DFT results

In experiments on Ni (Fm-3m), the saturation moment per atom is 0.616 μB (near 0 K). nickel (Ni) was studied in DFT-LDA, where its magnetization M equals 0.6 Bohr magnetons per atom.
Within revPBE, a thin (110)-oriented layer of MnRh intermetallic (t ≈ 8 Å, outermost Mn atoms replaced with Fe) is found to have a magnetization M of 2.0 Bohr magnetons per atom.
tetragonal chromium niobate (CrNbO4) [I41md] was studied in GGA-PBE, where its magnetization M equals 0.5 Bohr magnetons per atom.
Within GGA-PBEsol, trigonal TiCo6Si3Ge3 [P3m1] is found to have a magnetization M of 0.0 Bohr magnetons per atom.
A two-dimensional crystal of rhombohedral manganese bismuth sulfide MnBi2S4 [R-3m] (2L) was studied in DFT-LDA, where its magnetization M equals 0.7 Bohr magnetons per atom.
rhombohedral vanadium manganese oxide VMnO3 [R32] was studied in GGA-PBEsol, where its magnetization M equals 1.2 Bohr magnetons per atom.
Within DFT-LDA, tetragonal calcium manganese silicide CaMnSi [P4/nmm] is found to have a magnetization M of 0.6 Bohr magnetons per atom.
A thin (001)-oriented layer of Ni2Cu3 intermetallic (slab thickness ca. 13 Å, Miller indices {110} referred to the underlying cubic lattice) was studied in PW91, where its magnetization M equals 0.1 Bohr magnetons per atom.
A thin (100)-oriented layer of NiCu intermetallic (~8 Å thick ({111} of the parent cubic lattice), outermost Cu replaced by Fe) was studied in GGA-PBEsol (remark: doubtful), where its magnetization M equals 1.0 Bohr magnetons per atom.
In experiments on Co (Fm-3m), the saturation moment per atom is 1.7 μB (fcc, approximate value). Within WC, β-cobalt is found to have a magnetization M of 1.7 Bohr magnetons per atom.
orthorhombic FeW3Co2Ni2 intermetallic [Cmm2] was studied in GGA-PBEsol, where its magnetization M equals 0.3 Bohr magnetons per atom.
A (110) film of CoAl (about 8 Å thick, with Pt for the outermost Al) was studied in GGA-PBE, where its magnetization M equals 0.8 Bohr magnetons per atom.
rhombohedral TiPS3 [R-3] was studied in HSE03 (remark: doubtful), where its magnetization M equals 0.3 Bohr magnetons per atom.
A (1 1 0)-oriented surface of CsCl-type BeCo (7.3 Å thin film) was studied in GGA-PBEsol, where its magnetization M equals 0.3 Bohr magnetons per atom.
In the lab, MnAs (hexagonal NiAs-type, P63/mmc) shows a saturation moment per atom of 1.725 μB (4.2 K). Within GGA-PBEsol, orthorhombic manganese arsenide (MnAs) [Pnma] is found to have a magnetization M of 0.8 Bohr magnetons per atom.
orthorhombic PbBiFeZrO6 [Imm2] was studied in HSEsol, where its magnetization M equals 0.5 Bohr magnetons per atom.
A two-dimensional crystal of rhombohedral lithium rhenium chloride Li2ReCl6 [R-3] (2L) was studied in HSE06@PBE, where its magnetization M equals 0.3 Bohr magnetons per atom.
LiMg2Mn3O8 [R3m] was studied in GGA-PBEsol, where its magnetization M equals 0.6 Bohr magnetons per atom.
orthorhombic Ir2Co intermetallic [Immm] was studied in GGA-PBE (remark: doubtful), where its magnetization M equals 0.2 Bohr magnetons per atom.
cubic ruthenium mercury boride Ru3HgB [Pm-3m] was studied in AM05, where its magnetization M equals 0.1 Bohr magnetons per atom.
Within DFT-LDA, a (1 0 0)-oriented surface of vanadium dioxide(R) (11.3 Å thin film) is found to have a magnetization M of 0.3 Bohr magnetons per atom.
monoclinic cadmium cobalt chloride CdCoCl4 [C2/m] was studied in rev-vdW-DF2, where its magnetization M equals 0.5 Bohr magnetons per atom.
zircon gadolinium vanadate was studied in r²SCAN, where its magnetization M equals 1.2 Bohr magnetons per atom.
A (1 1 0)-oriented surface of CsCl-type iron monoaluminide (6.0 Å thin film) was studied in PW91, where its magnetization M equals 0.8 Bohr magnetons per atom.
Within GGA-PBE, a (0001)-oriented surface of hexagonal Mn3Sn intermetallic [P63/mmc] (4.2 Å thin film) is found to have a magnetization M of 2.3 Bohr magnetons per atom.
Within GGA-PBEsol, Cd2MnS3 [Imm2] is found to have a magnetization M of 0.8 Bohr magnetons per atom.
Within BLYP, a (1 1 0)-oriented surface of cubic molybdenum nickel silicide MoNiSi [F-43m] (5.9 Å thin film) is found to have a magnetization M of 0.2 Bohr magnetons per atom.
Within r²SCAN, Mg3NiO4 [Pm-3m] (remark: not the ground state; doubtful) is found to have a magnetization M of 0.2 Bohr magnetons per atom.
Within GGA-PBEsol, BaSrCu4B4O12 [I422] (remark: not the ground state) is found to have a magnetization M of 0.0 Bohr magnetons per atom.
Within DFT-LDA, tetragonal Fe2AsCl [P4mm] is found to have a magnetization M of 1.1 Bohr magnetons per atom.
Within GGA-PBEsol, TiRuO4 [Cmmm] is found to have a magnetization M of 0.2 Bohr magnetons per atom.
Within DFT-LDA, a (0 1 0)-oriented surface of orthorhombic cobalt nickel boride CoNiB [Ima2] (9.9 Å thin film) is found to have a magnetization M of 0.2 Bohr magnetons per atom.